formula, space group, system, theory, remark, result, lab value
HgZnSSe, R3m, +2% biaxial strain in the (0001) plane, GGA-PBE, without LO-TO splitting, highest Γ-point phonon frequency 250 cm-1, -
tetragonal ordered Hf0.5Zr0.5O2, P-4m2, "(001) biaxial strain, ε = +2%", HSE06@PBE, -, computed band gap Eg 5.88 eV, -
hexagonal Cs3CuO, P6_3/mmc, uniaxial strain ∥ [1-100]: +1%, GGA-PBEsol, -, V/N 36.7 Å³/atom, -
Hf3S5Se, P3m1, -, PET-OMat-S+D3(BJ) (machine-learned potential), -, polycrystalline shear modulus in the Voigt-Reuss-Hill approximation 28.91 GPa; E_Hill 70.52 GPa; elastic stiffness constant C11 136.0 GPa; elastic stiffness constant C12 29.31 GPa; elastic stiffness constant C13 11.18 GPa; elastic stiffness constant C33 50.43 GPa, -
WSnS4, Imma, +1% uniaxial strain along [010], LAK, -, computed band gap Eg 0.00 eV, -
trigonal B4Al2N5P, P3m1, -, r2SCAN meta-GGA, -, V/N 8.6 Å³/atom, -
LaYAl2O6, P4/mmm, -, r2SCAN meta-GGA, -, harmonic mean of the directional hole effective masses 1.278 mₑ, -
monoclinic ordered WS1.5Se0.5, Cm, "uniaxially strained by -1.5% along [010], zero transverse strain", HSE06@PBE, -, computed band gap Eg 1.33 eV, -
rhombohedral ordered In0.2Ga0.6Al0.2P, R3m, -, LAK, -, average electron effective mass 0.34 mₑ, -
rhombohedral ordered Ca4Zn0.5Cd0.5O5, R-3m, -, GGA-PBE, -, V/N 13.7 Å³/atom, -
GeScSb3Te7, P3m1, -, DFT-LDA, doubtful: it includes the strain energy of another functional's geometry, heat of formation -0.32 eV per atom, -
SnSi3CGe3, Amm2, +2% uniaxial strain along [010], GGA-PBEsol, -, longest Ge–X distance (X = first-shell neighbor) 2.662 Å, -
tetragonal YSc2InN4, I4/mmm, +6.75% [110]/[001] shear strain, r2SCAN meta-GGA, -, average electron effective mass 0.36 mₑ, -
KTaO3, Pm-3m, +2.4% biaxial strain in the (111) plane, MACE-MPA-0 (machine-learned potential), without LO-TO splitting, highest Γ-point phonon frequency 466 cm-1, "unstrained KTaO3 (Pm-3m): highest zone-centre phonon = 543 cm⁻¹ (powder, 300 K, infrared reflectivity)"
Ti2S3Se, P3m1, -, DFT-LDA, -, heat of formation -1.46 eV per atom, -
rock salt cadmium oxide, -, -, GGA-PBEsol, -, V/N 12.9 Å³/atom, volume = 12.94 Å³/atom (diffraction)
CsLuC2O6, C2/c, "+2% uniaxial strain along [100], other dimensions held", r2SCAN+D4, doubtful, harmonic mean of the directional hole effective masses 2.974 mₑ, -
wurtzite cadmium selenide, -, -, GGA-PBEsol, -, polycrystalline shear modulus in the Voigt-Reuss-Hill approximation 14.80 GPa; E_Hill 40.56 GPa; total energy per atom referenced to the zinc-blende (B3) structure 1.41 meV/atom, "shear modulus = 15 GPa (polycrystal, 298 K), Young's modulus = 42 GPa"
monoclinic HfPtS4, P2/m, "(100) biaxial strain, ε = +0.75%", HSE06@PBE, -, computed lowest direct bandgap 1.908 eV, -
YScN2, P-4m2, -, r2SCAN meta-GGA, -, average electron effective mass 0.77 mₑ, -
rhombohedral Ag5NiF8, R-3m, -, r2SCAN meta-GGA, -, net magnetic moment μ 0.21 μ_B/atom, -
monoclinic TaVO5, P2_1/m, "(100) biaxial strain, ε = -2%", PET-OMAD-S (machine-learned potential), -, E_strain 12.70 meV/atom; average in-plane stress (tensile positive) -7.830 GPa, -
ZnCr2O2Se2, Cm, spins ferromagnetic, GGA-PBEsol, -, heat of formation -1.00 eV per atom, -
trigonal Sb2GaP2As, P3m1, -, GGA-PBEsol, doubtful: it relaxed to a cell whose proportions differ from the given one's by over 8%, density of states N(E) averaged over approximately EF ± 0.2 eV 0.235 states/eV per atom, -
tetragonal ordered Sc0.5In0.5N, P4/mmm, uniaxial strain ∥ [001]: -0.75%, GW (G₀W₀@LDA), -, computed band gap Eg 1.40 eV, -
HfZrSiGeO8, I-4m2, -, GGA-PBEsol, -, harmonic mean of the directional hole effective masses 2.672 mₑ, -
AuCu3Sn4, C2/m, +0.8% biaxial strain in the (001) plane, GGA-PBEsol, -, longest Cu–X distance (X = first-shell neighbor) 2.781 Å; strain perpendicular to the (001) plane -0.691 %, -
cubic Hf3InN4, Pm-3m, -, GGA-PBE, -, heat of formation -1.21 eV per atom, -
monoclinic ordered PdSe1.5S0.5, P2_1, "(001) biaxial strain, ε = +0.75%", rev-vdW-DF2, -, V/N 20.6 Å³/atom, -
β-nickel monoaluminide, -, uniaxial strain ∥ [001]: -0.8%, PET-OMat-S (machine-learned potential), without LO-TO splitting, highest Γ-point phonon frequency 295 cm-1, -
tetragonal Ba3HfTi2O9, P4/mmm, using the Ba3HfZr2O9 cell parameters, GGA-PBEsol, -, computed lowest direct bandgap 1.789 eV, -
orthorhombic ordered Zr0.75Ti0.25Se2, Pmm2, -, PBE+D3(BJ), -, lattice parameter a 3.683 Å; lattice parameter b 10.62 Å; length of lattice vector c 7.654 Å; mass per unit volume 5.288 g/cc; average nearest-neighbour interatomic distance 2.563 Å, -